Mn₂NaSbSe (space group P4mm, tetragonal) by HSE -> calculated band gap 1.31 eV
SnNb₂C MAX phase (space group P6₃/mmc, hexagonal) by r²SCAN -> calculated band gap 0.00 eV [experiment: band gap 0 eV (a metal, no gap)]
Ti4In2ON (space group P-3m1) by r²SCAN -> calculated band gap 0.00 eV
LiSi₂N₃ (space group Cmc2₁, orthorhombic) by evGW0 -> calculated band gap 7.63 eV [experiment: band gap 6.4 eV (powder)]